DFT results

tetragonal GeBiGaS$_{4}$ in No. 119
functional: DFT-PBE
volume: 22.4 Å³/atom

cubic SnHfO$_{3}$ in No. 221
functional: MACE-MPA-0 (machine-learned potential)
volume: 14.2 Å³/atom

rhombohedral Cd$_{2}$SnGeO$_{6}$ in No. 146
functional: MACE-MPA-0 (machine-learned potential)
volume: 11.8 Å³/atom

monoclinic Hf$_{2}$Ti$_{3}$TaN$_{6}$ in No. 8
functional: DFT-PBEsol
volume: 10.3 Å³/atom

monoclinic PdBrCl in No. 9, uniaxial strain ∥ [100]: -2%
functional: rev-vdW-DF2
volume: 24.9 Å³/atom

rock salt CsBr in No. 225
functional: DFT-PBE
volume: 50.2 Å³/atom

tetragonal PtGe$_{2}$ in No. 139
functional: PET-OMat-S (machine-learned potential)
volume: 17.4 Å³/atom
observed: PtGe2 (Pnnm): volume 17.39 Å³/atom (diffraction)

TiMo6Al in Pm-3, +1.5% uniaxial strain along [111]
functional: RPBE
volume: 16.1 Å³/atom

orthorhombic FeCoPtNi in No. 47
functional: DFT-PBEsol
volume: 11.9 Å³/atom

Pb2SSe in P4/mmm, -1.2% biaxial strain in the (110) plane
functional: PET-OMat-S (machine-learned potential)
volume: 28.0 Å³/atom

cubic Cs$_{4}$CdPb$_{3}$Br$_{12}$ in No. 229, ε$_{biax}$ = +2.4% in the (001) plane
functional: DFT-r2SCAN
volume: 41.4 Å³/atom

monoclinic MnCl$_{2}$ in No. 12
functional: DFT (LDA)
volume: 20.5 Å³/atom